{"formula": "Rb2Ni3Se4", "sg": "Fmmm", "xc": "r2SCAN", "V/N [Å3/atom]": 25.0}
{"formula": "Na5TiNb3O12", "sg": "P3", "xc": "r2SCAN", "V/N [Å3/atom]": 12.1}
{"formula": "Li2PdPt", "sg": "Imm2", "xc": "r2SCAN", "V/N [Å3/atom]": 13.6}
{"formula": "Ti2InC", "sg": "P63/mmc", "xc": "r2SCAN", "V/N [Å3/atom]": 15.0}
{"formula": "HfIrZn", "sg": "Cmcm", "xc": "r2SCAN", "V/N [Å3/atom]": 16.7}
{"formula": "HgCdO2", "sg": "R-3m", "xc": "r2SCAN+rVV10", "V/N [Å3/atom]": 16.1, "lab value": "HgCdO2 (C2/m): volume = 15.04 Å³/atom (diffraction)"}
{"formula": "SrPb2Sn", "sg": "P4/mmm", "xc": "r2SCAN", "V/N [Å3/atom]": 30.4}
{"formula": "Ba5Ga5Sn", "sg": "P-6m2", "xc": "r2SCAN", "V/N [Å3/atom]": 31.4}
{"formula": "Th3Ru", "sg": "Cmcm", "xc": "r2SCAN", "V/N [Å3/atom]": 27.8}
{"formula": "strontium tellurite", "sg": "P1", "xc": "BEEF-vdW", "V/N [Å3/atom]": 18.6, "lab value": "SrTeO3 (C2): volume = 17.89 Å³/atom (295 K, diffraction)"}
{"formula": "thallium fluoride", "sg": "Pmmn", "xc": "r2SCAN+rVV10", "V/N [Å3/atom]": 21.4, "lab value": "TlF (Pma2): volume = 21.63 Å³/atom (diffraction)"}
{"formula": "MgGa2", "sg": "Cmcm", "xc": "r2SCAN", "V/N [Å3/atom]": 18.2, "lab value": "MgGa2 (P63/mmc): volume = 19.01 Å³/atom (diffraction)"}
{"formula": "K2HgTe2", "sg": "C2/m", "xc": "r2SCAN+rVV10", "V/N [Å3/atom]": 40.9}
{"formula": "Ag2Se", "sg": "R-3m", "xc": "r2SCAN+rVV10", "V/N [Å3/atom]": 24.6, "lab value": "Ag2Se (P212121): volume = 19.86 Å³/atom (290 K, diffraction)"}
{"formula": "Bi2Ge2Sb2Se3", "sg": "P-3m1", "xc": "r2SCAN+D4", "V/N [Å3/atom]": 29.5}
{"formula": "BaCd2As2", "sg": "P-3m1", "xc": "r2SCAN+rVV10", "V/N [Å3/atom]": 27.2}
{"formula": "Na2BaUOS4", "sg": "Immm", "xc": "r2SCAN", "V/N [Å3/atom]": 23.9}
{"formula": "Ni2GaAl2Ge", "sg": "P-4m2", "xc": "r2SCAN", "V/N [Å3/atom]": 14.7}
{"formula": "InTeCl", "sg": "Pnnm", "xc": "HSE06+D3", "V/N [Å3/atom]": 30.6}
{"formula": "Na2O", "sg": "Fm-3m", "xc": "r2SCAN", "V/N [Å3/atom]": 14.0, "lab value": "volume = 14.25 Å³/atom (diffraction)"}
{"formula": "Sc2Tc3Ru", "sg": "R-3m", "xc": "r2SCAN", "V/N [Å3/atom]": 16.6}
{"formula": "Cs2LiTaS4", "sg": "Fddd", "xc": "r2SCAN", "V/N [Å3/atom]": 33.0}
{"formula": "SrLa3GeSe3", "sg": "Pm-3m", "xc": "r2SCAN", "V/N [Å3/atom]": 29.6}
{"formula": "YSn2", "sg": "Cmmm", "xc": "r2SCAN", "V/N [Å3/atom]": 26.4}